Computed values

## cubic VB (space group Fm-3m, cubic)
PET-MAD-S 1.6 (machine-learned potential) results
volume per atom: 9.8 Å^3/atom
observed: VB (Cmcm): volume 9.16 Å³/atom (295 K, diffraction)

## AgO (space group P42/mmc)
SevenNet-l3i5 (machine-learned potential) results
volume per atom: 15.2 Å^3/atom
observed: AgO (C2/c): volume 13.31 Å³/atom (diffraction)

## trigonal HfSSe (space group P3m1, trigonal)
PET-MAD-S 1.6+D3(BJ) (machine-learned potential) results
volume per atom: 23.7 Å^3/atom

## Bi3SbO4Br4 (space group I4mm)
PBE+D3(BJ) results
volume per atom: 20.7 Å^3/atom

## B1 NbC
PET-MAD-S 1.6 (machine-learned potential) results
volume per atom: 11.4 Å^3/atom
observed: volume 11.16 Å³/atom (diffraction)

## orthorhombic V2RuCoGe2 (space group Pmn21, orthorhombic)
r2SCAN meta-GGA results
volume per atom: 13.5 Å^3/atom

## tetragonal ordered Al0.75In0.25 (space group I4/mmm, tetragonal)
PET-MAD-S 1.6 (machine-learned potential) results
volume per atom: 18.3 Å^3/atom

## cubic Sr2ZrSnO6 (space group Fm-3m, cubic)
DFT-LDA results
volume per atom: 13.4 Å^3/atom

## rhombohedral PdNiSi4 (space group R-3m, rhombohedral)
DFT (PBEsol) results
volume per atom: 14.5 Å^3/atom

## Rb2PtI6 (space group Fm-3m)
DFT (PBEsol) results
volume per atom: 38.4 Å^3/atom
observed: volume 39.20 Å³/atom (diffraction)

## orthorhombic Pd2Zn (space group Pnma, orthorhombic)
DFT (PBE) results
volume per atom: 14.8 Å^3/atom

## TiNiAl2 (space group I4/mmm)
MACE-MPA-0 (machine-learned potential) results
volume per atom: 13.8 Å^3/atom